MgNiGe [Pnma] by OFR2 -> volume 14.7 Å³/atom; vs experiment: volume 15.25 Å³/atom (293 K, diffraction)
ZrPtZn5 [P4/mmm, no. 123] by r2SCAN meta-GGA -> volume 16.6 Å³/atom
Rb2ZrTe3O12 [R-3m, no. 166] by r2SCAN meta-GGA -> volume 15.2 Å³/atom
Ca4Os6O19 [I23] by r2SCAN meta-GGA -> volume 12.8 Å³/atom
Cs16SeF15 [Fm-3m, no. 225] by r2SCAN meta-GGA -> volume 25.5 Å³/atom
Zn3BeTe4 [I-42m, no. 121] by r2SCAN meta-GGA -> volume 27.0 Å³/atom
RbZn2Sb2 [I4/mmm] by r2SCAN meta-GGA -> volume 29.0 Å³/atom
SrLaCuSe3 [Pnma] by r2SCAN meta-GGA -> volume 25.2 Å³/atom
stillwellite-type PrGeBO5 [P31] by HSE06 hybrid DFT -> volume 11.9 Å³/atom
AuCu3-type ScIn3 [Pm-3m] by r2SCAN meta-GGA -> volume 22.6 Å³/atom; vs experiment: volume 22.18 Å³/atom (diffraction)
MgSn(SO4)3 [R3, no. 146], spin-paired calculation by r²SCANh -> volume 13.3 Å³/atom
Ca23SnGe4O32 [Amm2, no. 38] by HSE06 hybrid DFT -> volume 14.0 Å³/atom
YMg2Pd5 [I4/mmm, no. 139] by r2SCAN meta-GGA -> volume 16.4 Å³/atom
Hf6OsMo11O48 [Cm, no. 8] by r²SCAN+rVV10 -> volume 15.0 Å³/atom
NaCo2Si3 [Cmcm] by r²SCAN+rVV10 -> volume 14.0 Å³/atom
Cs2ZnSnTe4 [I-42m, no. 121] by r2SCAN meta-GGA -> volume 39.2 Å³/atom